First-principles data

Q: What does rev-vdW-DF2 give for Ti2RuMoN4 (space group P-6m2, #187) (using the Ti2NbMoN4 cell parameters)?
A: The density of states within about 0.2 eV of the Fermi energy is 0.576 states/eV per atom.

Q: What does LDA give for VSTe (space group P3m1) (on the lattice of SnSTe)?
A: The density of states within about 0.2 eV of the Fermi energy is 0.894 states/eV per atom, the degree of spin polarisation around E_F is 77.41 % and the largest on-site spin moment is 1.356 μ_B.

Task: estimate the MS2 result for MgPtCuSn (space group F-43m, #216).
Answer: density of states within about 0.2 eV of the Fermi energy 0.250 states/eV per atom and mean carrier speed at the Fermi energy 11.01 10⁵ m/s

Q: What does LDA give for NbRh (space group P4/mmm, #123)?
A: The density of states within about 0.2 eV of the Fermi energy is 0.831 states/eV per atom and the mean carrier speed at the Fermi energy is 5.997 10⁵ m/s.

Q: What does PBEsol give for NbVMo4 (space group Cmmm)?
A: The density of states within about 0.2 eV of the Fermi energy is 0.509 states/eV per atom, the modulus of rigidity (Hill average) is 106.5 GPa, the Hill Young's modulus E_H is 279.6 GPa, the Drude ħω_p (rms average over x, y and z) is 7.038 eV, the directionally averaged resistivity–mean free path product is 7.837 10⁻¹⁶ Ω m² and the Poisson's ratio (Hill) is 0.314.

Q: What does rVV10 give for gamma′-Co4N (+1.6% biaxial strain parallel to (001))?
A: The density of states within about 0.2 eV of the Fermi energy is 1.381 states/eV per atom, the degree of spin polarisation around E_F is -80.75 %, the largest on-site spin moment is 1.938 μ_B, the elastic strain energy is 6.148 meV/atom and the avg. in-plane stress (+ = tension) is 5.944 GPa.
Experiment gives Co4N (Pm-3m) an ordered moment of 1.48 μB (film, for Co, 300 K, XMCD).

Task: estimate the LDA result for FePt2Ni (space group P4/mmm, #123).
Answer: density of states within about 0.2 eV of the Fermi energy 1.044 states/eV per atom, mean carrier speed at the Fermi energy 2.846 10⁵ m/s, degree of spin polarisation around E_F -55.87 % and largest on-site spin moment 3.059 μ_B

Q: What does r2SCAN give for AgGeSiP3 (space group Cm, #8)?
A: The density of states within about 0.2 eV of the Fermi energy is 0.051 states/eV per atom.